[PBEsol] AlNi2V (Fm-3m, #225): calculated band gap = 0.00 eV [experimental value: band gap 0 eV (Heusler, a metal, no gap)]
[HSE06] Ba24O72Pt3SnTi20 (P3m1, #156): calculated band gap = 3.52 eV
[r2SCAN] Ho6O12W (R-3, #148) (remark: 4f levels left out): calculated band gap = 3.38 eV
[r2SCAN] Cu4GdY (Imm2, #44): calculated band gap = 0.00 eV
[an optimally tuned hybrid with spin-orbit coupling] Cd4BeSe5 (I-4): calculated band gap = 2.40 eV
[r2SCAN] YWB4 (Immm): calculated band gap = 0.00 eV
[HSE06] BO3Tl (R-3c, #167): calculated band gap = 2.30 eV
[DD-RSH-CAM with spin-orbit coupling] BMgO3Rb (P213, #198): calculated band gap = 8.94 eV
[HSE06] PdSi15B8P8 (C2): calculated band gap = 0.00 eV
[HSE06] GeO16Pb7 (Immm, #71): calculated band gap = 0.18 eV
[r²SCAN+rVV10] CdZrBr6 (P-31c): calculated band gap = 2.90 eV
[HSE06] BiBr2NdO2 (P4mm, #99) (remark: 4f levels left out): calculated band gap = 3.14 eV
[GW (G0W0@r²SCAN)] Cl2K4S (I41/amd, #141), start: r²SCAN: calculated band gap = 4.73 eV
[PBE0] F48Sn7Ti8Zn (Fm-3m, #225): calculated band gap = 4.65 eV
[HSE06] ZnAlBS4 (I-4): calculated band gap = 4.06 eV
[HSE06] Ho3NOSe2 (C2/m, #12) (remark: 4f levels left out): calculated band gap = 2.99 eV
[HSE06] La16O16RuS8Se3 (Cm, #8): calculated band gap = 2.04 eV
[r2SCAN] FeLa3O6 (Cmc21, #36): calculated band gap = 2.57 eV
[r2SCAN] Gd3InO6 (R-3): calculated band gap = 3.88 eV
[r²SCAN+rVV10] BaS2Zn (Pnma, #62): calculated band gap = 2.19 eV
[r2SCAN] C2Hf8N3 (C2/m, #12): calculated band gap = 0.00 eV
[GW (G0W0@r²SCAN)] MoN3Y (C2/c, #15), start: r²SCAN: calculated band gap = 3.13 eV
[r²SCAN0] O16SrVZr7 (P1, #1): calculated band gap = 4.49 eV
[DD-r²SCANH with spin-orbit coupling] O3Sn2 (R-3, #148): calculated band gap = 3.94 eV
[PBEsol] CHf4N (I41md, #109): calculated band gap = 0.00 eV
[HSE06] NdNiB5O10 (P21/c) (remark: 4f levels left out): calculated band gap = 5.22 eV
[r2SCAN] polydymite (Ni3S4): calculated band gap = 0.00 eV
[r²SCAN+rVV10] LaO6Y3 (Ia-3, #206): calculated band gap = 4.47 eV
[GW (G0W0@r²SCAN)] Lu3O7Sb (Cmcm, #63), start: r²SCAN: calculated band gap = 5.13 eV
[PBEsol] CaFe2P2 (I4/mmm, #139): calculated band gap = 0.00 eV
[G0W0 with spin-orbit coupling] Mg3Te4Zn (I-42m, #121): calculated band gap = 3.42 eV
[HSE06] delafossite CuFeO2 (R-3m, #166): calculated band gap = 1.61 eV [experimental value: optical gap 1.47 eV (at an unstated temperature)]